## Ca2BiO2(AsO4) (Cmc21)
r2SCAN results
mean atomic volume: 14.7 Å³ per atom
experimental value: volume 14.75 Å³/atom (diffraction)

## FeGeLiO4 (Imma)
r²SCAN+U results
mean atomic volume: 10.2 Å³ per atom

## Ruddlesden-Popper Fe2O6Sr3 (I4/mmm)
r2SCAN results
mean atomic volume: 13.7 Å³ per atom

## CCs3FO3 (R-3c)
r²SCAN+rVV10 results
mean atomic volume: 21.8 Å³ per atom

## wurtzite ZnO (P63mc)
r2SCAN results
mean atomic volume: 11.8 Å³ per atom
experimental value: volume 11.80 Å³/atom (diffraction)

## B4Bi2Cu5O14 (P-1)
r²SCAN+U results
mean atomic volume: 11.9 Å³ per atom

## Gd2ZrO5 (Cmcm)
r2SCAN results
mean atomic volume: 16.2 Å³ per atom

## MgAl2O4 spinel (Fd-3m)
SCAN results
mean atomic volume: 9.4 Å³ per atom
experimental value: volume 9.45 Å³/atom (diffraction)

## TiSe3 (titanium triselenide) (P2_1/m)
r²SCAN+rVV10 results
mean atomic volume: 21.8 Å³ per atom

## As4Ca3Si2 (P2_1/c)
r2SCAN results
mean atomic volume: 23.8 Å³ per atom
experimental value: volume 23.92 Å³/atom (diffraction)

## cryolite-type Cl6Na3Sc
r²SCAN+rVV10 results
mean atomic volume: 22.9 Å³ per atom

## Lu2NiRhO6 (P21/c)
HSE06 results
mean atomic volume: 10.9 Å³ per atom

## 2H-LiTaS2 (P63/mmc)
r2SCAN results
mean atomic volume: 15.7 Å³ per atom

## AlBiCdTe (R3m)
r²SCAN+rVV10 results
mean atomic volume: 33.0 Å³ per atom

## N3OTi4 (Pm-3m)
r2SCAN results
mean atomic volume: 9.5 Å³ per atom

## GeIn4S4 (Pa-3)
r2SCAN results
mean atomic volume: 25.9 Å³ per atom
experimental value: volume 24.75 Å³/atom (diffraction)

## CdIn4SSb4 (R3m)
r2SCAN results
mean atomic volume: 33.4 Å³ per atom

## SrTeO3 (strontium tellurite) (P2_1/m)
r2SCAN results
mean atomic volume: 16.6 Å³ per atom
experimental value: SrTeO3 (C2): volume 17.89 Å³/atom (295 K, diffraction)

## BaTi5O11 (barium pentatitanate) (P2_1/c)
r²SCAN+U results
mean atomic volume: 11.9 Å³ per atom
experimental value: volume 11.77 Å³/atom (diffraction)

## BaO9V4 (P4/n)
r²SCAN+U results
mean atomic volume: 14.7 Å³ per atom
experimental value: BaO9V4 (P2/c): volume 11.66 Å³/atom (100 K, diffraction)

## AgCd2F5 (P3m1)
r2SCAN results
mean atomic volume: 14.8 Å³ per atom

## Cu2In2MgS5 (C222_1)
r2SCAN results
mean atomic volume: 21.5 Å³ per atom

## Se2TlY (R-3m)
r²SCAN+rVV10 results
mean atomic volume: 28.6 Å³ per atom

## BaLaZnRuO6 (P1)
r2SCAN results
mean atomic volume: 12.8 Å³ per atom